Simulation summary

| formula | space group | system | experiment | method | remark | result |
|---|---|---|---|---|---|---|
| L21 Ni2MnIn | - | - | volume = 13.96 Å³/atom (diffraction) | DFT (r2SCAN) | - | average volume per atom 13.7 Å³ per atom |
| SrCdGeS4(110) surface | Ama2, #40 | against: water | - | r²SCAN+rVV10 | - | semilocal IP 6.48 eV; electron affinity (semilocal DFT) 3.84 eV |
| BaGa4O7 | P-31c, #163 | - | - | derived from a search for surface states (r²SCAN) | may differ on a face or cut of like energy | surface band gap as a percentage of the bulk gap at the semi-local level 90 % |
| Rh6Sn5B2 | P-62m, #189 | - | - | DFT (r2SCAN) | - | computed electronic band gap 0.00 eV |
| ZnBe2N2 | R-3m, #166 | - | - | hybrid DFT (HSE06) | - | computed electronic band gap 1.72 eV |
| KSc2OTe2 | P4/mmm, #123 | - | - | DFT-PBEsol | - | enthalpy of formation -1.85 eV per atom |
| Sr2Ge (distrontium germanide) | Fm-3m, #225 | (110) surface plane | - | DFT (r2SCAN) | on (110), C next to Sr, H to Ge | dissociative chemisorption energy of CH4 with fragments on neighbouring sites at the r²SCAN level 0.39 eV |
| Ba4Mg4SbAs3F4 | P4mm | - | - | DFT (r2SCAN) | - | net magnetic moment μ 0.00 μ_B/atom |
| YZrWOs3 | P63mc | (11-20) surface | - | DFT (r2SCAN) | - | electron work function 3.86 eV |
| Ir2Cu2Zn3 | Ibam, #72 | - | - | DFT (r2SCAN) | - | net magnetic moment μ 0.00 μ_B/atom |
| SrUO4 (strontium uranate) | Cmmm, #65 | He at an interstitial site | - | DFT (r2SCAN) | - | binding energy of an extra helium atom to the host lattice -0.62 eV; volume change on inserting one He atom -1.2 Å^3; net spin moment change of the simulation cell after inserting one helium atom 0.00 μ_B |
| Rh2PtSn | R-3m | (10-11) surface | - | DFT (r2SCAN) | - | electron work function 4.78 eV |
| CaSc2O4 (calcium scandate) | Fd-3m, #227 | - | - | DFT-PBEsol | - | shear elastic modulus 51 GPa; modulus of elasticity 137 GPa |
| HfZrN2 | R-3m | (10-14) surface | - | DFT (r2SCAN) | - | electron work function 2.10 eV |
| Zn4P2BrCl | I-42m, #121 | - | - | DFT (r2SCAN) | - | average volume per atom 22.4 Å³ per atom |
| Ca2PbSn(SO4)6 | R3 | - | - | r²SCANh | - | computed minimum direct band gap 2.86 eV; computed Eg (with SOC) 2.85 eV; density ρ 3.23 g/cm3; ΔE vs. competing phases 26 meV per atom |
| Cs2MgSe2 | Ibam, #72 | - | - | r²SCAN+rVV10 | - | enthalpy of formation -1.50 eV per atom |
| BAs (boron arsenide) | P63mc, #186 | - | - | r²SCAN+rVV10 | - | enthalpy of formation -0.11 eV per atom |
| Ba2AgO3(110) surface | Immm, #71 | - | - | r²SCAN+rVV10 | - | ionization energy 3.90 eV |
| Li4Mg2SiSe2 | P-3m1, #164 | - | - | hybrid DFT (HSE06) | - | computed electronic band gap 1.02 eV |
| YSi3 | P-6m2, #187 | - | - | r²SCAN+rVV10 | - | density ρ 3.60 g/cm3; ΔE vs. competing phases 136 meV per atom; cohesive energy 5.06 eV per atom; DOS at EF 0.21 per eV per atom |
| Co21PdAl17Te2 | I4mm | - | - | DFT (r2SCAN) | the magnetic order is undecided | max. atomic moment 2.25 μ_B; saturation magnetization 0.21 T; magnitude of the spin polarisation P at the Fermi energy 4 %; lowest energy among non-FM spin configurations, referenced to FM 2 meV per magnetic atom |
| Ti29TaN31 | P3m1, #156 | - | - | DFT (r2SCAN) | the magnetic order is undecided | max. atomic moment 0.13 μ_B; saturation magnetization 0.00 T; magnitude of the spin polarisation P at the Fermi energy 3 % |
| Pd2GaSi(021) surface | P21, #4 | - | - | DFT (r2SCAN) | - | surface energy γ 0.97 J m-2 |